Simulation summary

r2SCAN+D3(BJ) predicts that monoclinic sodium lithium zinc iodide (NaLiZn2I6) (Cm) has a volume of 34.2 Å³/atom.
HISS predicts that rhombohedral BrF2Rb (R-3m) has a volume of 27.4 Å³/atom.
r²SCAN predicts that Ru3As2 (P-3m1) has a volume of 15.3 Å³/atom.
SevenNet-l3i5 (machine-learned potential) gives cubic Ta2MoPt intermetallic (Fm-3m) a volume of 16.7 Å³/atom.
HISS gives rhombohedral barium strontium manganese oxide (Ba2SrMn2O8) (R-3m) a volume of 14.9 Å³/atom.
HSE06+D3 predicts that trigonal AsClSe (P3m1) (at 2 GPa) has a volume of 22.6 Å³/atom.
WC gives orthorhombic ordered Zn0.75Cd0.25Se (Amm2) a volume of 25.0 Å³/atom.
rev-vdW-DF2 gives rhombohedral SSeW (R3m) a volume of 19.3 Å³/atom.
r2SCAN+SOC predicts that orthorhombic KNa2RbSSe (Imm2) has a volume of 28.5 Å³/atom.
PBEsol predicts that hexagonal TaPd3 intermetallic (P63/mmc) has a volume of 15.0 Å³/atom. When TaPd3 (I4/mmm) is measured, the volume is 15.01 Å³/atom (diffraction).
r²SCAN gives orthorhombic Sr2Pd3 intermetallic (Immm) a volume of 23.3 Å³/atom.
PET-OMat-S (machine-learned potential) predicts that KAuS (Cmcm) (remark: doubtful: it relaxed to a cell whose proportions differ from the given one's by over 8%) has a volume of 30.0 Å³/atom. When it is measured, the volume is 26.89 Å³/atom (diffraction).
SCAN+rVV10 gives trigonal As2B3Sb (P3m1) a volume of 15.1 Å³/atom.
AM05 gives orthorhombic calcium manganese copper oxide (Ca3MnCuO5) (Imm2) a volume of 12.2 Å³/atom.
r2SCAN+rVV10 gives tetragonal lithium sodium silver iodide (LiNaAg2I4) (I-42m) a volume of 35.6 Å³/atom.
PBEsol predicts that tetragonal HfO8SiSn2 (I-4m2) has a volume of 12.0 Å³/atom.
r2SCAN+rVV10 gives tetragonal cobalt antimonide (CoSb2) (I4/mcm) a volume of 18.9 Å³/atom.
PBEsol predicts that trigonal As4B3In3Sb2 (P3m1) has a volume of 21.9 Å³/atom.
PBEsol predicts that hexagonal zirconium ruthenium aluminum carbide (Zr6RuAlC4) (P-6m2) has a volume of 15.0 Å³/atom.
HSE06 predicts that BaInPdCd (R3m) has a volume of 29.1 Å³/atom.
PBEsol gives tetragonal ordered PbS0.5Se0.5 (I-42d) a volume of 36.9 Å³/atom.
rVV10 predicts that Ca3SnSe4 (P4/mmm) has a volume of 26.8 Å³/atom.
HSE06 predicts that tetragonal Pd2FeAu intermetallic (P4/mmm) (remark: doubtful: it relaxed to a cell whose proportions differ from the given one's by over 8%) has a volume of 15.3 Å³/atom.
r²SCAN predicts that orthorhombic yttrium scandium indium nitride (YSc2InN4) (Pmm2) (-1% biaxial strain in the (010) plane) has a volume of 12.4 Å³/atom.
LDA predicts that hexagonal YNiBi intermetallic (P63/mmc) has a volume of 20.8 Å³/atom.
PBEsol predicts that monoclinic O4PTa (Cm) has a volume of 13.4 Å³/atom.
LDA gives tetragonal ordered ZnS0.5Se0.5 (P-4m2) (at 1.5 GPa) a volume of 19.7 Å³/atom.
r²SCAN gives rhombohedral lutetium yttrium gallium nitride (Lu2Y2GaN5) (R-3m) a volume of 13.1 Å³/atom.
PBEsol gives tetragonal ordered SrSe0.5Te0.5 (P4/mmm) a volume of 33.0 Å³/atom.
mBEEF predicts that trigonal Cd7MgSSe7 (P3m1) has a volume of 28.5 Å³/atom.
PET-MAD-S 1.6 (machine-learned potential) predicts that tetragonal AsBaHHg (P4/nmm) (-1% biaxial strain in the (001) plane) has a volume of 23.2 Å³/atom.
PBEsol predicts that orthorhombic PdRh2 intermetallic (Immm) has a volume of 13.8 Å³/atom.